First-principles data

LDA gives LiGaSnSe4 (space group Ama2) (remark: doubtful: the gap is so narrow that the bands may be crossed or inverted) a computed VBM–CBM gap of 0.10 eV. HSE06 gives Bi2AsS (space group R-3m) a computed VBM–CBM gap of 0.00 eV. rMGGAC gives B2AsBi (space group R3m) a computed VBM–CBM gap of 0.59 eV. SOGGA predicts that MoCo5PtAl (space group Amm2) has a computed VBM–CBM gap of 0.00 eV. r2SCAN gives magnesium hexafluorostannate (space group R-3) a computed VBM–CBM gap of 6.23 eV. HSE12s+SOC predicts that Mo2Re2S7Se (space group P3m1) (at 1 GPa) has a computed VBM–CBM gap of 0.00 eV. vdW-DF-cx gives Zr4C2PSe (space group P-6m2) a computed VBM–CBM gap of 0.00 eV. OFR2 predicts that Cu8Ge (space group I4/mmm) has a computed VBM–CBM gap of 0.00 eV. LDA gives a sheet of TaMoS2Se2 (uniaxial strain of +4% parallel to the shortest primitive vector) a computed VBM–CBM gap of 0.00 eV. optPBE-vdW gives UIr (space group P21/c) (+4.5% [010] uniaxial strain, lateral dimensions fixed) a computed VBM–CBM gap of 0.00 eV. In experiments on unstrained UIr (P21/c), the band gap is 0 eV (a metal, no gap). r²SCAN+D3(BJ) predicts that Cs2Hg2Se3 (space group C2/m) has a computed VBM–CBM gap of 0.60 eV. WC predicts that Zr3Sc3Rh4In6 (space group Amm2) (at 8 GPa) has a computed VBM–CBM gap of 0.00 eV.